DFT (r2SCAN) run on IrRu₂ in Cmcm finished: magnetic moment = 0.00 μB per atom
DFT (r2SCAN) run on CuPdSr in Pnma finished: magnetic moment = 0.00 μB per atom
DFT (r2SCAN) run on Co₂Ge in Pnma finished: magnetic moment = 0.57 μB per atom
DFT (r2SCAN) run on Fe₆Nb₇ mu phase finished: magnetic moment = 0.00 μB per atom
r2SCAN+rVV10 run on As₄BaKZn₄ in P4/mmm finished: magnetic moment = 0.00 μB per atom
r2SCAN+rVV10 run on K2Zn5As4 in Cmcm finished: magnetic moment = 0.00 μB per atom
DFT (r2SCAN) run on LuMn6Ge6 in P6/mmm finished: magnetic moment = 0.00 μB per atom
vdW-DF-cx run on Ge2Te3 in P-31m finished: magnetic moment = 0.00 μB per atom
DFT (r2SCAN) run on hexagonal AsMn finished: magnetic moment = 1.83 μB per atom; vs measured: saturation moment per atom = 1.7 μB (hexagonal NiAs-type, single crystal, 0 K, magnetization)
r2SCAN+rVV10 run on M'-O₄TaY finished: magnetic moment = 0.00 μB per atom
DFT (PBEsol) run on alpha-VIr in Cmmm finished: magnetic moment = 0.00 μB per atom
r2SCAN+rVV10 run on Pr₄Pt₃Te in P6₃/mmc (remark: 4f moments left out) finished: magnetic moment = 0.00 μB per atom
r2SCAN+rVV10 run on As₂BeK₄ in R3̄m finished: magnetic moment = 0.00 μB per atom
hybrid DFT (HSE06) run on Al₃Ba₃NbO₁₄Si₂ in P321 finished: magnetic moment = 0.00 μB per atom
r2SCANh run on MgO₅Sn₂ in Cmcm finished: magnetic moment = 0.00 μB per atom
DFT (r2SCAN) run on Sc8C3OS4 in R-3m finished: magnetic moment = 0.00 μB per atom
optB88-vdW run on cubic CTi₂ finished: magnetic moment = 0.00 μB per atom
r2SCAN+rVV10 run on Ba₂Cu₂La₃NdO₁₀ in Amm2 (remark: 4f moments left out; the magnetic order is undecided) finished: magnetic moment = 0.11 μB per atom
DFT (r2SCAN) run on In₄LiSr in Immm finished: magnetic moment = 0.00 μB per atom
hybrid DFT (HSE06) run on MgTa2O6 in Pbcn finished: magnetic moment = 0.00 μB per atom
r2SCAN+rVV10 run on HgTm₂ in I4/mmm (remark: 4f moments left out) finished: magnetic moment = 0.41 μB per atom
r2SCAN+U run on Li₄Fe(As₃O₉)₂·4H₂O in P1̄ (remark: the magnetic order is undecided) finished: magnetic moment = 0.10 μB per atom
hybrid DFT (HSE06) run on KNdW2O8 in C2/m (remark: 4f moments left out) finished: magnetic moment = 0.00 μB per atom
OFR2 run on Fe8Ga in I4/mmm finished: magnetic moment = 1.98 μB per atom